According to DFT-PBE, ordered Si2.5Ge0.5C2 in No. 8 has a density of states within about 0.4 eV of the Fermi energy of 0.098 states/eV per atom.
At the DFT-PBEsol level, an ordered NiP0.5As0.5(010) slab in No. 12 (thickness t = 5.2 Å) shows a work function φ of 4.96 eV.
According to DFT-r2SCAN, SbScSeTe2 in No. 160 ((0001) biaxial strain ε∥ = -1%, ordered-cell indexing) (remark: doubtful) has a density of states within about 0.4 eV of the Fermi energy of 0.036 states/eV per atom.
According to DFT-PBEsol, Cr2Tl in No. 139 has a density of states within about 0.4 eV of the Fermi energy of 0.954 states/eV per atom.
According to revPBE, the (010) surface of Na2LiN3O6 in Imm2 (15.4 Å film) (remark: doubtful: it includes the strain energy of another functional's geometry) has a specific surface energy of 0.15 J/m2.
According to DFT (LDA), Au3Fe3Ni2 in No. 10 (remark: doubtful: the cell and its end members may not have kept one structure) has a mixing energy relative to Fe3Ni5 and Fe3Au5 in the P2/m structure of 12.62 meV atom⁻¹.
At the PBE+D3(BJ) level, MgZnSi2N4 in Pc (remark: doubtful: it includes the strain energy of another functional's geometry) shows a ΔHf of -1.04 eV atom⁻¹.
At the DFT-PBE level, a (10-10)-oriented film of NZr (ca. 8 Å thick, outermost zirconium exchanged for hafnium) shows a work function φ of 3.62 eV.
At the HSE06@PBE level, a GeN4Si2(010) slab in No. 11 (thickness t = 4.4 Å) shows a computed bandgap energy of 1.91 eV.
According to rigid-ion Morse (force field), CaZnO2 in R-3m has a volume of 11.3 Å^3/atom.
At the HSE06@PBE level, an α-CdO4S(100) slab (thickness t = 9.9 Å) shows a computed bandgap energy of 4.61 eV.
According to SevenNet-l3i5 (machine-learned potential), Co2IrPt in No. 119 has a volume of 13.0 Å^3/atom.
At the PBE0@PBE level, a ferroelectric orthorhombic HfO2(100) slab (thickness t = 5.3 Å) shows a computed direct band gap of 6.634 eV. Measurements on bulk HfO2 (phase not stated) find a smallest direct gap of 5.9 eV.
According to HSE06@PBE, ordered W0.75Mo0.25SSe in No. 25 has a computed maximum gap around the Fermi energy of 1.230 eV and a computed energy of the lowest unoccupied state relative to the highest occupied state of 1.230 eV.
According to DFT-PBE, a freestanding sheet of AsSi has a mean NN distance of 2.378 Å, a height difference Δz between the highest and lowest atoms of 4.864 Å, an a-axis length of 3.696 Å, a lattice parameter b of 21.36 Å and a mean bond length at the As site for 3-fold coordination of 2.410 Å.
According to DFT-PBE, the (010) surface of CoNiF4 in Cmmm (10.0 Å film) has an ionization potential of 5.95 eV.
At the DFT-PBEsol level, Al2InP3 in No. 156 shows an a-axis length of 3.963 Å, a unit-cell parameter c of 9.717 Å, a calculated density of 3.288 g/cc, a mean NN distance of 2.391 Å and a minimum atomic pair distance r_min of 2.354 Å.
At the DFT-PBEsol level, AsAu6PS6 in No. 146 shows a mean clamped-ion dielectric constant of 11.18 and a direction-averaged n(0) of 3.343.
According to PBE+D3, an ordered In0.5Al0.5N(11-20) slab in No. 156 (thickness t = 9.9 Å) has an electron affinity (EA) of 4.22 eV.
According to PBE+D3(BJ), a freestanding sheet of MoNbS2Se2 in No. 6 (1-layer slab) has a ΔHf of -0.82 eV atom⁻¹.
According to DFT-PBEsol, a Cd substitutional in hcp In (x_Cd = 6.25%) has a density of states within about 0.4 eV of the Fermi energy of 0.428 states/eV per atom.
At the DFT-PBEsol level, an Ir2Si2TaZr(100) slab in No. 31 (thickness t = 3.9 Å) shows a density of states within about 0.2 eV of the Fermi energy of 0.684 states/eV per atom.
According to DFT-PBEsol, ordered SnS1.25Se0.75 in No. 8 has a ΔHf of -0.39 eV atom⁻¹.
According to DFT-PBEsol, the (100) surface of Si5C in Imm2 (7.1 Å film) has a computed bandgap energy of 0.00 eV.
According to DFT-PBE, ClCu2Na4S7Ti2 in No. 25 (middle impurity pair) (remark: doubtful: it includes the strain energy of another functional's geometry) has an energy change ΔE on forming the pair from isolated defects of 0.045 eV.
According to DFT-PBE, Bi substituting for Hf in HfZrCN in P4/mmm (1 in 8) has an energy of substitution of 6.92 eV.
According to rev-vdW-DF2, a freestanding sheet of O2PbSn in No. 99 (1-layer slab) (remark: doubtful) has an electron affinity (EA) of 3.40 eV.
At the PBEsol+D3 level, an AsIn3Sb2(100) slab in No. 44 (thickness t = 4.6 Å) shows an ionization potential of 4.83 eV.
At the DFT-PBE level, substitutional Zn on the Ge site in ordered Sn0.5Ge0.5 in No. 69 (+3% equibiaxial strain parallel to (001), Zn doping level 6.25%) (remark: doubtful) shows a density of states within about 0.4 eV of the Fermi energy of 0.487 states/eV per atom.
According to HSE06@PBE, a zinc-blende SZn(110) slab (thickness t = 15.4 Å) has an electron affinity (EA) of 3.39 eV. Measurements on it find an electron affinity of 3.8 eV ((110) face, photoemission ionisation energy minus band gap).
At the DFT-PBEsol level, the (10-10) surface of Mo3TlTe3 in P63/m (8.4 Å film) shows a work function φ of 3.66 eV.
At the DFT-PBE level, ordered Hf0.25Ti0.75Si0.5Ge0.5 in No. 69 shows a ΔHf of -0.46 eV atom⁻¹.